First-principles data

Cs2Li4Br5Cl [I-42m], at 1 GPa by HSE06 => volume 28.1 Å³ per atom
trigonal Hf$_2$NbS$_3$Te$_3$ [P3m1] by r2SCAN+rVV10 => lowest ω$_{opt}$(Γ) (< 0 if imaginary) 18.67 1/cm
ilmenite-type ZnSiO3 [R-3], at 10 GPa by r2SCAN => calculated smallest direct gap 5.411 eV
cubic Ca$_4$O$_{13}$Sc$_6$ [I$\bar{4}$3m] by TM => effective mass of electrons 0.56 m_0
tetragonal ordered InP$_{0.4}$As$_{0.4}$Sb$_{0.2}$ [I$\bar{4}$m2] by HISS+SOC => calculated band gap 0.62 eV
rhombohedral H$_4$SY$_2$ [R$\bar{3}$m] by PBEsol => elastic tensor component C$_{13}$ 34.69 GPa, elastic tensor component C$_{33}$ 186.8 GPa, elastic tensor component C$_{44}$ 51.40 GPa, polycrystalline Poisson's ratio ν (Hill average) 0.215, longitudinal sound velocity v$_l$ (polycrystalline) 6.416 km/s, polycrystalline shear wave velocity 3.867 km/s
GaAl3Sb3As [R3m] by HSE06 => calculated smallest direct gap 0.861 eV, hole conductivity effective mass (directional harmonic mean) 0.173 m_0
sphalerite-type cadmium telluride by MS-PBEl => volume 35.6 Å³ per atom [experimental value: volume = 34.01 Å³/atom (diffraction)]
monoclinic GeO$_8$Sc$_4$ [C2/m] by r2SCAN+rVV10 => volume 11.8 Å³ per atom
K3Ta2PO9 [P-3m1] by r2SCAN => lowest ω$_{opt}$(Γ) (< 0 if imaginary) 151.9 1/cm, mean high-frequency relative permittivity 4.680, zero-frequency electronic refractive index (directional average) 2.163, n$_e$ − n$_o$ -0.002
trigonal Al$_2$Ge$_2$O$_8$Sr [P$\bar{3}$] by PBEsol => volume 14.6 Å³ per atom
rhombohedral F$_3$Li$_3$MoO$_3$ [R3], -2% isotropic strain within the (0001) plane by r2SCAN => perpendicular strain ε$_⊥$ along the (0001) normal 1.042 %
cubic FeRuSnZr [F$\bar{4}$3m] by r2SCAN => volume 15.9 Å³ per atom
monoclinic BrC$_2$N$_2$Rb [C2/m], -1.5% isotropic strain within the (001) plane by DSH => calculated smallest direct gap 9.453 eV
hexagonal CuSc$_3$Si$_2$Zn$_3$ [P$\bar{6}$2m] by BEEF-vdW => enthalpy of formation -0.55 eV/atom
triclinic AgAlCCl$_4$O [P$\bar{1}$] by MACE-MPA-0+D3(BJ) (machine-learned potential) => G$_{Hill}$ 3.48 GPa, polycrystalline Young's modulus (Hill) 8.78 GPa, maximum phonon frequency at Γ (simulation cell) 2111 1/cm, polycrystalline Poisson's ratio ν (Hill average) 0.260
orthorhombic Al$_2$Co$_3$Ge$_2$ [Immm], cell parameters taken from Co$_3$Ga$_2$Ge$_2$ by LDA => density of states within about 0.2 eV of the Fermi energy 0.507 states/eV per atom
orthorhombic AlPt$_3$Ta [Cmcm] by r2SCAN+SOC => density of states within about 0.2 eV of the Fermi energy 0.318 states/eV per atom
rhombohedral Co$_3$GaMg$_2$ [R$\bar{3}$m], +2% isotropic strain within the (0001) plane by PBEsol (remark: without LO-TO splitting) => ω$_{max}$(Γ) 335 1/cm
Pd4AuSn [C2/m], +0.75% uniaxial strain along [001] by PBEsol (remark: without LO-TO splitting) => ω$_{max}$(Γ) 204 1/cm
orthorhombic strontium scandate (SrSc$_2$O$_4$) [Ama2] by r2SCAN => density 3.372 g cm⁻³, mean distance to the closest neighbouring atom 2.035 Å, a-axis lattice constant 8.751 Å, lattice parameter b 9.471 Å, cell parameter along the c axis 5.740 Å, Sc-site bond length averaged over the 4 nearest neighbours 1.975 Å [experimental value: SrSc2O4 (Pnma): density = 4.59 g/cm³]
tetragonal Cs$_2$Se$_4$TaTl [I$\bar{4}$2m] by rev-vdW-DF2 => volume 37.0 Å³ per atom
tetragonal CrNi [P4/mmm] by LDA => enthalpy of formation 0.02 eV/atom
K3AuO2 [Ibam] by r2SCAN => enthalpy of formation -1.12 eV/atom